{"formula": "Nd2Ti3O8Cl2", "sg": "Pbcn", "xc": "r²SCAN+rVV10", "remark": "4f levels left out", "computed band gap [eV]": 3.50}
{"formula": "Th4SiAs3", "sg": "P2/c", "xc": "r²SCAN+rVV10", "volume [Å³/atom]": 27.1}
{"formula": "Ca2NF", "sg": "R-3m", "case": "(0001) surface", "xc": "r2SCAN", "ionization energy [eV]": 3.55}
{"formula": "C2N2SeS2", "sg": "Pnma", "xc": "r²SCAN+rVV10", "density [g/cm³]": 2.44, "energy above competing phases [meV/atom]": 436, "cohesive energy [eV/atom]": 4.40}
{"formula": "K2MnS2", "sg": "Ibam", "xc": "r2SCAN", "volume [Å³/atom]": 26.7, "lab value": "volume = 27.06 Å³/atom (diffraction)"}
{"formula": "MnTiO3", "sg": "Pnma", "xc": "UppASD on a fit to orders in HSE06", "Néel temperature that the spin dynamics takes [K]": 38}
{"formula": "Ca2NiSi", "sg": "Amm2", "xc": "r2SCAN", "bulk modulus [GPa]": 50}
{"formula": "LiErS2", "sg": "R-3m", "xc": "r2SCAN", "electronic permittivity by r2SCAN": 5.39}
{"formula": "Y3IrGe3", "sg": "C2/m", "xc": "r2SCAN", "volume [Å³/atom]": 21.2}
{"formula": "MgSn2O5", "sg": "Cmcm", "xc": "evGW0", "computed band gap [eV]": 4.65}
{"formula": "ordered In0.5Ga0.5N", "sg": "I-42d", "xc": "HSE06", "Young's modulus in HSE06 [GPa]": 212, "shear modulus in HSE06 [GPa]": 82, "bulk modulus [GPa]": 168.9}
{"formula": "KTlSe3", "sg": "Cmc21", "xc": "r2SCAN", "volume [Å³/atom]": 30.3}
{"formula": "SmMnSi", "sg": "P4/nmm", "xc": "r2SCAN", "density [g/cm³]": 6.38, "energy above competing phases [meV/atom]": -56, "states at Fermi level [per eV per atom]": 0.27}
{"formula": "double perovskite Ba2ScSbO6", "xc": "r²SCAN+rVV10", "formation energy [eV/atom]": -3.04}
{"formula": "Fe3Si2", "sg": "R-3m", "xc": "r2SCAN", "bulk modulus [GPa]": 157}
{"formula": "B3 BeSe", "xc": "diffusion Monte Carlo on cohesion (with LDA's fixed nodes, against r²SCAN)", "correction by diffusion Monte Carlo to the cohesive energy [eV per atom]": -0.16}